First-principles data

| crystal | space group | system | functional | remark | result | experiment |
|---|---|---|---|---|---|---|
| CaF2-type nickel disilicide | - | uniaxial strain ∥ [110]: -3% | PET-MAD-S 1.6 (machine-learned potential) | without LO-TO splitting | highest Γ-point phonon frequency 363 1/cm | - |
| ordered Cd₀.₅Zn₀.₅SiO₃ | R3 | uniaxial strain ∥ [11̄00]: +3% | DFT (PBEsol) | - | strain energy per atom 7.508 meV atom⁻¹; σ (uniaxial, tension positive) 8.431 GPa | - |
| Cd₂ZnSe₂Te | Immm | - | DFT (PBEsol) | - | lattice parameter a 3.935 angstrom; lattice constant b 5.642 angstrom; lattice parameter c 12.15 angstrom; ρ 7.090 g/cc; mean distance to the closest neighbouring atom 2.758 angstrom | - |
| gamma-tellurium dioxide | P2₁2₁2₁ | (001) in-plane biaxial strain of +0.75% | DFT (PBE) | - | strain energy per atom 0.015 meV atom⁻¹; mean in-plane normal stress in the tension-positive convention 0.269 GPa | - |
| indium(I) iodide (InI) | Cmcm | uniaxial strain ∥ [010]: -1.6% | HSE06@PBE | - | theoretical minimum direct band gap 1.720 eV | - |
| B4AsSb3 | Amm2 | - | hybrid DFT (HSE06) | - | theoretical minimum direct band gap 1.265 eV | - |
| BaSb₂ | P6/mmm | - | LAK | - | density of states N(E) averaged over approximately E_F ± 0.2 eV 0.613 states/eV per atom; ⟨v_F⟩ 5.145 10⁵ m/s | - |
| Ni2Ga2Sn | P-4c2 | - | DFT (PBE) | - | theoretical lowest unoccupied minus highest occupied band energy on the Brillouin-zone sampling grid (can exceed the band gap, 0 if smaller than 0.1 eV) 0.00 eV | - |
| FeCoO2 | P2/m | -2.25% biaxial strain in the (100) plane | DFT (PBEsol) | - | mean atomic volume 8.8 Å³/atom | - |
| Cu2Au2O5 | P-3m1 | - | PBE+D3(BJ) | - | mean atomic volume 11.2 Å³/atom | - |
| Co | Fm-3m | - | DFT (r2SCAN) | - | elastic stiffness coefficient c12 175.4 GPa; elastic stiffness coefficient c44 168.3 GPa; highest spin moment of any atom 1.892 Bohr magnetons; Voigt-Reuss-Hill Poisson ratio ν_VRH 0.282; aggregate compressional wave velocity V_P 6.297 km/s; isotropic aggregate V_S 3.470 km/s | C12 160 GPa (298 K), C44 92 GPa (298 K), Poisson's ratio 0.337 (β (fcc), 298 K); Co (P63/mmc): longitudinal speed of sound 5.73 km/s (polycrystal), transverse speed of sound 3000 m/s, or 3 km/s; Co (cubic close-packed (fcc), nanocrystalline, Fm-3m): ordered moment 1.8 μB (film, 21.6 nm, for Co, 300 K, SQUID magnetometry) |
| GeSi7 | R3 | +0.8% biaxial strain in the (0001) plane | DFT (r2SCAN) | doubtful | density of states N(E) averaged over approximately E_F ± 0.2 eV 0.050 states/eV per atom | - |
| NbTi₃Si₄ | Pmmm | (001) in-plane biaxial strain of +1% | DFT (PBEsol) | - | lattice parameter a 3.584 angstrom; lattice constant b 4.355 angstrom; lattice parameter c 7.492 angstrom; ρ 4.953 g/cc; mean distance to the closest neighbouring atom 2.583 angstrom; minimum first-shell coordination distance d_min of Nb 2.620 angstrom | - |
| β-silicon nitride | - | P = 10 GPa | HSE06@PBE | - | theoretical electronic band gap 5.92 eV | Si3N4 (amorphous) at ambient pressure: band gap 5.0 eV (298 K) |
| WMoS2Se2 | P-6m2 | +1.5% biaxial strain in the (0001) plane | GFN1-xTB (tight binding) | doubtful: it relaxed to a cell whose proportions differ from the given one's by over 8% | lowest q = 0 optical phonon frequency ν_opt (minus sign if imaginary) 22.66 1/cm | - |
| Ga₃Al₃P₄As₂ | Pmm2 | uniaxial strain ∥ [010]: +2% | GFN1-xTB (tight binding) | - | strain energy per atom 2.405 meV atom⁻¹; σ (uniaxial, tension positive) 1.669 GPa | - |
| CsKMgS₂ | P4̄m2 | - | DFT (PBEsol) | - | K_0 30 GPa | - |
| ordered ScGa₀.₅Al₀.₅O₃ | R3 | - | DFT (PBEsol) | - | mean atomic volume 10.3 Å³/atom | - |
| Ti₅C₂N₃ | C2/m | - | PET-OMat-S (machine-learned potential) | - | K_0 248 GPa | - |
| MoSiC2 | P63mc | -1% biaxial strain in the (10-10) plane | AM05 | - | density of states N(E) averaged over approximately E_F ± 0.2 eV 0.344 states/eV per atom | - |
| AuCu3-type LuGa₃ | - | - | DFT (PBE) | - | E_f -0.48 eV atom⁻¹ | formation enthalpy -209 kJ/mol (high-temperature direct synthesis calorimetry) |
| ordered Ba₀.₅Sr₀.₅Hf₀.₅Zr₀.₅O₃ | P2/m | P = 8 GPa | RPBE | - | mean atomic volume 14.2 Å³/atom | - |
| MoSSe | P-6m2 | -2.25% biaxial strain in the (0001) plane, other dimensions held | PBE+D3(BJ) | - | mean distance to the closest neighbouring atom 2.449 angstrom; minimum first-shell coordination distance d_min of S 2.396 angstrom; longest S bond length in the first coordination shell 2.396 angstrom | - |
| tetragonal cesium perrhenate | I4₁/amd | - | DFT (PBE) | - | E_f -2.02 eV atom⁻¹ | CsReO4 (Pnma): formation enthalpy -1076 kJ/mol (298 K) |
| PbB₂SnO₆ | R3̄ | - | DFT (r2SCAN) | - | E_f -2.18 eV atom⁻¹ | - |
| SnHf6Ge7 | C2/m | - | PET-OMat-S (machine-learned potential) | doubtful: it relaxed to a cell whose proportions differ from the given one's by over 8% | E_f -0.31 eV atom⁻¹ | - |
| ordered Si₀.₅Ge₂.₅N₄ | Pm | - | GLLB-SC | - | electron effective mass m* 0.29 m₀ | - |
| Ba₂RuSnO₆ | P4/mmm | - | SevenNet-0 (machine-learned potential) | not the ground state | lowest q = 0 optical phonon frequency ν_opt (minus sign if imaginary) 81.87 1/cm | - |
| Ag₂PdSn | Pm | (001) in-plane biaxial strain of -1% | DFT (PBE) | - | theoretical electronic band gap 0.00 eV | - |
| Ag₃CuBr₄ | R3̄m | using the Ag₃CuCl₄ cell parameters | DFT (r2SCAN) | - | theoretical electronic band gap 0.80 eV | - |
| scandium aluminate (ScAlO₃) | Cm | - | SevenNet-l3i5 (machine-learned potential) | - | lowest q = 0 optical phonon frequency ν_opt (minus sign if imaginary) 139.4 1/cm | - |
| 1T-tin diselenide | - | +3% [11̄00]/[112̄0] shear strain | PBE+D3(BJ) | - | mean distance to the closest neighbouring atom 2.712 angstrom; minimum first-shell coordination distance d_min of Se 2.712 angstrom; longest Se bond length in the first coordination shell 2.751 angstrom | - |